Pt2NiCu3 (C2/m) was studied in PBEsol+DMFT, where its calculated electronic band gap equals 0.00 eV.
Sn2Ge5S7 (R-3m) was studied in r²SCAN, where its cell volume per atom equals 20.9 Å³/atom.
Within r²SCAN+rVV10, zinc diphosphide (R3m) is found to have a density of states within about 0.2 eV of the Fermi energy of 0.301 states/eV per atom and an average Fermi velocity of 9.867 10⁵ m/s.
Hf5Mo4 (P-3m1) was studied in PET-OMat-S (machine-learned potential) (remark: without LO-TO splitting), where its highest optical phonon frequency at Γ equals 207 1/cm.
NbTaW4CN5 (Pm) was studied in HSE06, where its formation energy equals -0.51 eV atom⁻¹.
Within EAM (force field), Ti3Co2Au3 (P-62m) is found to have a polycrystalline shear modulus in the Voigt-Reuss-Hill approximation of 34.43 GPa, a Young's modulus E in the Hill approximation of 94.86 GPa, an elastic constant C11 of 168.8 GPa, an elastic constant C12 of 112.4 GPa, an elastic constant C13 of 108.3 GPa and an elastic constant C33 of 167.6 GPa.
Within GGA-PBEsol, VCuCd2 (P4/mmm) (remark: not the ground state) is found to have a bulk elastic modulus of 96 GPa.
delafossite silver indium oxide (R-3m) was studied in r²SCAN, where its a-axis length equals 3.290 angstrom, its cell parameter along the c axis equals 18.96 angstrom, its density equals 7.138 g/cm3, its avg. NN distance r_NN equals 2.108 angstrom, its shortest Ag–neighbor distance in the first coordination shell equals 2.082 angstrom and its first-shell Ag bond distance (max.) equals 2.082 angstrom. When AgInO2 (R-3m) is measured, a = 3.276, c = 18.875 Å (3-layer polytype, powder X-ray diffraction).